Simulation summary

Mn3GeC in I4/mcm / DFT (PBEsol) (remark: doubtful) / lattice parameter a 5.187 Å / c 7.904 Å / ρ_calc 7.791 g/cm³ / avg. NN distance rNN 2.013 Å / average bond length from Ge to its 8 closest atoms 2.487 Å [measured: a = 5.38, c = 8.068 Å (diffraction)]
TiNbMoCo in F-43m / DFT (PBEsol) (remark: doubtful) / largest atomic spin magnetic moment 0.000 Bohr magnetons / spin polarisation of the electronic states near the Fermi level 6.33 %
LaPdMnGe2 in I-4m2, neutral antisite Pd on the Ge sublattice, 25-atom cell, chemical potentials of the pure elements / DFT (PBEsol) / formation enthalpy 0.9 eV
HfWTi2O8 in Cmmm / HSE06 hybrid DFT (remark: doubtful: it includes the strain energy of another functional's geometry) / E_form -2.8 eV/atom
BaPt2Ga2 in P4/nmm, (100) surface, film 8.9 angstroms in thickness / TASK / work function 2.9 eV
GdTlS2 in R-3m, P substituting for S, 25% P / AM05+U+SOC (remark: doubtful) / total magnetization of the cell 13.92 Bohr magnetons / largest atomic spin magnetic moment 6.851 Bohr magnetons / maximum magnitude of the site-projected orbital moment 0.008 Bohr magnetons
tritin tetroxide (Sn3O4) in P2_1/c, Ti atom occupying a Sn lattice site (6-fold site), substitution level 1/12 / MACE-MPA-0 (machine-learned potential) (remark: doubtful: it includes the strain energy of another functional's geometry) / ΔE_sub -3.9 eV
Mo3S3Se2Te in P3m1, Sb atom occupying a Te lattice site, substitution level 1/4 / rVV10 / ΔE_sub 0.7 eV